According to r²SCAN, Bi2WO6 in No. 5 has a net magnetization of 0.00 Bohr magnetons per atom. According to r2SCAN+rVV10, the (201) surface plane of Hf6AgHg in No. 200 has an E_surf of 2.28 J/m². At the r²SCAN level, Y2Zr2O7 in Fd-3m shows a formation energy per atom of -3.78 eV atom⁻¹. In the lab, Y2Zr2O7 (Fm-3m) shows a formation enthalpy of -985.18 kcal/mol (298 K). According to r²SCAN, ScGaN2 in No. 156 has a calculated electronic band gap of 2.99 eV. According to r²SCAN, the (20-1) surface plane of Co2PtGe4As2 in No. 14 has a workfunction of 4.68 eV. At the r²SCAN level, LiAg23RuSb7O32 in No. 5 shows a formation energy per atom of -0.79 eV atom⁻¹. According to the study of a defect in DD-RSH-CAM (with r2SCAN+rVV10's lattice and size correction), an interstitial H atom in InSb3O6(PO4)2 in No. 1 has an E_f(H_i⁺) at the VBM (DD-RSH-CAM, relative to H2 gas) of -4.05 eV. At the RPBE level, the (100) surface plane of CaTbTl2 in No. 123 (remark: on the TbTl side of (100), next to Tb and Tl, at a higher saddle than the lowest, with the bond at 1.41 Å) shows a RPBE energy of the N2 dissociation transition state relative to the gas-phase molecule and clean surface of 0.32 eV. According to HSE, Bi2In4S9 in No. 11 has a calculated E_g (direct) of 2.55 eV and a calculated band gap in the presence of spin-orbit coupling of 2.17 eV. At the HSE level, PaSc5C5 in No. 8 shows a calculated E_g (direct) of 0.64 eV. According to r²SCAN, SrLaAlTiO6 in No. 216 has a net magnetization of 0.00 Bohr magnetons per atom. According to r²SCAN, the (001) surface of PdPt5 in C2/m has an E_surf of 1.67 J/m². According to r²SCAN, Ca2PdC6 in No. 164 has an atomic volume of 13.9 Å3/atom. According to r²SCAN, the (001) surface plane of La5Al4Br4 in No. 140 has an adsorption energy of intact H2 (r²SCAN) of -0.09 eV. According to HSE, Ca2Mg2As2Se in R-3m has a calculated electronic band gap of 2.16 eV. According to the study of doping limits (r2SCAN+rVV10, against HSE06's band edges), half-Heusler HfNiSn in F-43m has a VBM-referenced Fermi energy at the hole-doping limit of -0.64 eV and a depth of the n-type pinning level below the bottom of the conduction band of -1.00 eV. At the r2SCAN+rVV10 level, Al4Ge3Sb4SiO24 in No. 25 shows an atomic volume of 9.7 Å3/atom. According to r2SCANh, Sr3TeO6 in P21/c has a net magnetization of 0.00 Bohr magnetons per atom. According to r2SCAN+rVV10, La3ScSe in No. 129 (spin-unpolarized) has a calculated electronic band gap of 0.00 eV. At the r2SCAN, against HSE06's band edges level, an interstitial H atom in Cu2AlBTe4 in No. 82 shows a donor ionization energy ΔE_D from the conduction band edge of 1.69 eV, an E_A − E_V of 0.38 eV and a deepest defect transition level, from the nearer of the VBM and CBM of 0.38 eV. At the r2SCAN+rVV10 level, γ-In2Se3 in P61 shows a D_calc of 5.36 g/cm^3, a signed distance to the hull of all other phases (positive above) of -20 meV atom⁻¹ and a cohesion energy of 3.35 eV atom⁻¹. Experimentally, In2Se3 (phase not stated) has a density of 5.7 g/cm³ and a cohesive energy of 3.05 eV per atom (heats of formation). At the r2SCAN+rVV10 level, Ca4WSb4O13 in No. 83 shows a B_0 of 50 GPa. At the r2SCAN+D4 level, Bi4Nb3O12Cl3 in No. 1 shows a calculated electronic band gap of 1.34 eV. At the r2SCAN+rVV10 level, the (001) surface plane of Hf3Ga2Ge2SiTe in No. 119 shows a workfunction of 4.89 eV. According to r²SCAN, LiMgHf3N4 in R3m has a D_calc of 10.40 g/cm^3, a signed distance to the hull of all other phases (positive above) of 187 meV atom⁻¹, a cohesion energy of 6.06 eV atom⁻¹ and a total density of states (TDOS) at E_F of 0.28 per eV per atom. At the r2SCAN+rVV10 level, Ca2Rh12As7 in No. 174 shows a formation energy per atom of -0.71 eV atom⁻¹. At the r²SCAN level, ScHf2Ti6N9 in P-31m shows a calculated electronic band gap of 0.00 eV. At the r²SCAN level, SnTe in Pnma shows a calculated E_g (direct) of 1.03 eV. When SnTe (rock salt, Fm-3m) is measured, the band gap is 0.18 eV. According to r2SCAN+rVV10, Ba2As in No. 164 (element: H) has an average binding energy of interstitial H of 0.88 eV, a volume expansion upon H insertion of -22.9 % and an inserted H per f.u. of 1. According to r2SCAN+rVV10, AlP in P4/nmm has a formation energy per atom of -0.37 eV atom⁻¹. Experimentally, AlP (F-43m) has a formation enthalpy of -166.5 kJ/mol (single crystal, 298 K). At the HSE level, w-BN shows a formation energy per atom of -1.27 eV atom⁻¹. As measured, it has a formation enthalpy of -262 kJ/mol (w-BN (wurtzitic), 298 K, derived from measured w-BN to h-BN transformation enthalpy, differential scanning calorimetry). According to r²SCAN, SrSc4Ru3Sb in No. 129 has a D_calc of 6.07 g/cm^3, a signed distance to the hull of all other phases (positive above) of -39 meV atom⁻¹, a cohesion energy of 5.15 eV atom⁻¹ and a total density of states (TDOS) at E_F of 0.41 per eV per atom.